Rb2MgZnF6 (No. 225) was studied in PBEsol (remark: without LO-TO splitting), where its top zone-centre optical mode equals 478 cm⁻¹.
Within PBEsol, Ti4GeC2P (P-6m2) is found to have a calculated energy band gap of 0.00 eV.
AlLaNi2As2 (No. 164) was studied in PBEsol (remark: without LO-TO splitting), where its top zone-centre optical mode equals 284 cm⁻¹.
Sr4CdS5 (I4/mmm) was studied in evGW@r²SCAN, where its calculated energy band gap equals 2.93 eV.
wurtzite SiC (strained +1.5% in shear between [1-100] and [11-20]) was studied in HSE06, where its calculated energy band gap equals 3.23 eV. Experiment gives unstrained SiC (2H, P63mc) a band gap of 3.2 eV.
Ba4Y3BiO10 (No. 1) was studied in PBEsol, where its volume equals 20.0 Å3/atom.
SrAuLiSi2 (I-4m2) was studied in PBEsol, where its wavenumber of the lowest-lying optical phonon at the Brillouin zone centre (negative if imaginary) equals 97.61 cm⁻¹, its phonon resistivity ρ_ph perpendicular to c at T = 300 K equals 18.64 μΩ-cm, its phonon-induced electrical resistivity in the c direction at 300 K equals 12.79 μΩ-cm, its λ equals 0.306 and its electron MFP at 300 K equals 10.02 nm.
CsHS (R3m) was studied in TPSS, where its calculated smallest direct gap equals 3.595 eV.
LaGaAl (No. 12) was studied in r2SCAN, where its density of states within about 0.2 eV of the Fermi energy equals 0.421 states/eV per atom, its Drude ħω_p (rms average over x, y and z) equals 2.754 eV and its orientation-averaged ρλ product equals 27.45 10⁻¹⁶ Ω m².
SiGe (P-3m1) (-0.75% biaxial strain in the (0001) plane) was studied in BEEF-vdW, where its strain energy per atom equals 1.587 meV/atom and its half-trace of the in-plane stress tensor (compression negative) equals -1.474 GPa.
CuAl2-type Fe2B (pressurized to 4 GPa) was studied in v2-sregTM, where its net magnetic moment μ equals 1.36 μB per atom. Experimentally, Fe2B (CuAl2 type, I4/mcm) at ambient pressure has a saturation moment per atom of 1.27 μB.
Within PET-OMAD-S (machine-learned potential), Mg2SnPbS2Se2 (No. 8) (uniaxially strained by -1% along [001]) is found to have a volume of 22.4 Å3/atom.
BaTiP2O8 (No. 164) was studied in MACE-MPA-0 (machine-learned potential), where its volume equals 14.7 Å3/atom.
Within PET-OMAD-S (machine-learned potential), InSiP (No. 160) is found to have a volume of 23.5 Å3/atom.
Within PBEsol, GaAl2BN4 (I-42m) is found to have a c13 of 171.3 GPa, a c33 of 347.1 GPa, a c44 of 202.8 GPa, a Poisson's ratio (Hill) of 0.237, a Vickers hardness H_V from an empirical formula of 22.24 GPa and a longitudinal sound velocity v_l (polycrystalline) of 10.05 km s⁻¹.
NbWCN (No. 109) was studied in rev-vdW-DF2, where its density of states within about 0.2 eV of the Fermi energy equals 0.476 states/eV per atom.
CsGeO6I (No. 149) was studied in r2SCAN, where its volume equals 16.8 Å3/atom.
Within HSE06, Ca3Li2Zn2P4 (No. 164) is found to have a formation energy of -0.97 eV/atom.
WMoAl2 (Pmmm) was studied in HSEsol (remark: doubtful), where its Fermi-surface average of v_F equals 9.306 10⁵ m/s.
SrCuSeF (No. 129) was studied in WC, where its volume equals 17.9 Å3/atom. Experimentally, it has a volume of 18.25 Å³/atom (diffraction).
Within PET-OMAD-S (machine-learned potential), CdAlSbS (No. 160) (remark: doubtful) is found to have an average lattice thermal conductivity at 300 K of 8.036 W m-1 K-1, a lattice contribution to the thermal conductivity normal to the c axis at 300 K of 8.566 W m-1 K-1, a κ_ph ∥ c at 300 K of 6.976 W m-1 K-1 and an average lattice thermal conductivity of the isotopically pure crystal at 300 K of 8.195 W m-1 K-1.
LaPdIn2 (No. 225) was studied in r2SCAN (remark: doubtful: the cell and its end members may not have kept one structure), where its mixing energy relative to PdIn and LaIn in the Pm-3m structure equals 87.82 meV/atom.
Within AM05, NbP2 (No. 12) (biaxial ε_∥ = +1%, (001) plane) is found to have a volume of 15.7 Å3/atom.
Sc2S3 (No. 12) was studied in MACE-MPA-0+D3(BJ) (machine-learned potential) (remark: without LO-TO splitting), where its top zone-centre optical mode equals 377 cm⁻¹.